First-principles data

Sr-Mg-In compound Sr<sub>3</sub>MgIn (Cmcm) by SevenNet-l3i5 (machine-learned potential) → bulk modulus 19 GPa
YSc4Al3N8 (R3m) by SevenNet-l3i5+D3(BJ) (machine-learned potential) → elastic modulus C<sub>44</sub> 124.8 GPa, ν (Hill average) 0.267
Mg-Y-Zn-Al compound Mg<sub>3</sub>Y<sub>3</sub>Zn<sub>2</sub>Al (P-62m), (10-10) slab, thickness t = 19.7 Å by DFT (PBEsol) → D(E) averaged from about 0.2 eV below to about 0.2 eV above E<sub>F</sub> 0.795 states/eV per atom
Sr3Sn2O7 (Cmcm), Ag substituting for Sn, 1 in 8 by LDA+U → net spin magnetic moment per cell 0.985 Bohr magnetons, highest spin moment of any atom 0.298 Bohr magnetons
Zr4TeS7 (Cm) by r²SCAN+D3(BJ) → crystal density 4.086 g/cm³, mean nearest-neighbor separation 2.586 Å, length of lattice vector a 25.28 Å, b 3.709 Å, lattice constant c 6.419 Å, β (conventional cell) 104.5 degrees
Ti-W compound Ti<sub>2</sub>W<sub>5</sub> (R-3m), W-site Ta (next to 6 Ti and 8 W), x_Ta = 20% by HSE06 hybrid DFT → D(E) averaged from about 0.4 eV below to about 0.4 eV above E<sub>F</sub> 0.763 states/eV per atom
Cr<sub>5</sub>P<sub>4</sub> (chromium phosphide) (I4/m), Cr-site Fe (12-fold site), 1 of 15 replaced by r2SCAN meta-GGA → D(E) averaged from about 0.4 eV below to about 0.4 eV above E<sub>F</sub> 0.542 states/eV per atom, electron spin polarization in an energy window around E<sub>F</sub> 7.94 %, net spin magnetic moment per cell 2.645 Bohr magnetons, highest spin moment of any atom 2.423 Bohr magnetons
Sr-Au-In compound Sr<sub>2</sub>AuIn<sub>7</sub> (Cmm2), Sr-site Ba (next to 16 In), 1 of 6 replaced by r2SCAN meta-GGA → D(E) averaged from about 0.4 eV below to about 0.4 eV above E<sub>F</sub> 0.302 states/eV per atom
Ca-In-Ga compound Ca<sub>5</sub>InGa<sub>2</sub> (I4/mcm), Ga-site Zn, x_Zn = 12.5% by r2SCAN meta-GGA → D(E) averaged from about 0.4 eV below to about 0.4 eV above E<sub>F</sub> 0.737 states/eV per atom
MnCr<sub>3</sub>Co<sub>4</sub>Ge<sub>4</sub> (manganese chromium cobalt germanide) (C2/m) by r2SCAN meta-GGA → D(E) averaged from about 0.4 eV below to about 0.4 eV above E<sub>F</sub> 0.556 states/eV per atom, electron spin polarization in an energy window around E<sub>F</sub> 20.81 %, highest spin moment of any atom 3.569 Bohr magnetons, ΔE<sub>mix</sub> vs. P63/mmc MnCoGe and P63/mmc CrCoGe 1.058 meV per atom
Sr6Sn2O (P21/c), neutral Sr vacancy (site 3 of 3), 36-atom cell by HSE06 hybrid DFT → calculated largest spacing between adjacent energy levels near the Fermi level 0.209 eV, calculated energy gap between occupied and unoccupied states 0.209 eV, highest spin moment of any atom 0.032 Bohr magnetons
Nb<sub>4</sub>Rh<sub>5</sub>As<sub>5</sub> (niobium rhodium arsenide) (I-4), As-site S (8-fold site), 1 of 15 replaced by rev-vdW-DF2 (remark: doubtful: it includes the strain energy of another functional's geometry) → substitutional energy 0.18 eV
Sr2Rh3PdGe4 (P-4m2), neutral Ge vacancy (site 2 of 3), 30-atom cell, from the pure elements by PET-OMAD-S (machine-learned potential) → ΔE<sub>f</sub> 1.78 eV
Cu2 Ge1 S3 (Fdd2), (010) slab, thickness t = 16.7 Å by HSE06 hybrid DFT → calculated energy gap 1.45 eV [measured: bulk Cu2 Ge1 S3 (Cc): band gap = 1.59 eV (exciton photoluminescence)]
N1 O5 Sc5 (C2/m), (100) slab, thickness t = 4.7 Å by HISS (remark: doubtful: it includes the strain energy of another functional's geometry) → surface energy per unit area 2.72 J/m^2
C2 Ge2 Si3 Sn1 (P3m1), (11-20) slab, thickness t = 5.4 Å by r2SCAN meta-GGA → surface energy per unit area 0.88 J/m^2
Cd6 S2 Se1 Te3 (P3m1), neutral S-site vacancy (site 2 of 2), 36-atom simulation cell, with respect to the elemental phases by DFT (PBEsol) → ΔE<sub>f</sub> 2.63 eV
Al1 Ga7 S1 Se7 (P3m1), Ga-site Si (site 4 of 7), 1 of 21 replaced by r²SCAN+D3(BJ) (remark: doubtful) → calculated largest spacing between adjacent energy levels near the Fermi level 0.987 eV
Pt-Al compound Pt<sub>5</sub>Al (C2/m) by HSE06 hybrid DFT → D(E) averaged from about 0.4 eV below to about 0.4 eV above E<sub>F</sub> 0.586 states/eV per atom
MgAgAs-type TiPtGe by HSE06 hybrid DFT → calculated largest spacing between adjacent energy levels near the Fermi level 1.654 eV, calculated energy gap between occupied and unoccupied states 1.654 eV
Pt-Cu-In compound Pt<sub>2</sub>CuIn<sub>4</sub> (R-3m) by DFT (PBEsol) → D(E) averaged from about 0.2 eV below to about 0.2 eV above E<sub>F</sub> 0.439 states/eV per atom
Ti-Nb-Mo compound TiNbMo<sub>2</sub> (P4/mmm), Mo-site Pb, 1 of 16 replaced by r2SCAN meta-GGA → length of lattice vector a 4.532 Å, lattice constant c 3.205 Å, ⟨d<sub>NN</sub>⟩ (dopant site, 8-fold coordination) 2.875 Å, ΔV/V (per-atom volumes) 1.680 %
Ga1 Ge2 Sb1 (I-42d), neutral Sb-site vacancy, periodic cell with 32 atoms by DFT (PBEsol) → D(E) averaged from about 0.4 eV below to about 0.4 eV above E<sub>F</sub> 0.299 states/eV per atom
Cr<sub>3</sub>C<sub>2</sub> (chromium carbide) (R-3c), (0001) slab, thickness t = 4.5 Å by r2SCAN meta-GGA (remark: doubtful) → D(E) averaged from about 0.2 eV below to about 0.2 eV above E<sub>F</sub> 0.704 states/eV per atom, electron spin polarization in an energy window around E<sub>F</sub> -3.87 %, highest spin moment of any atom 0.881 Bohr magnetons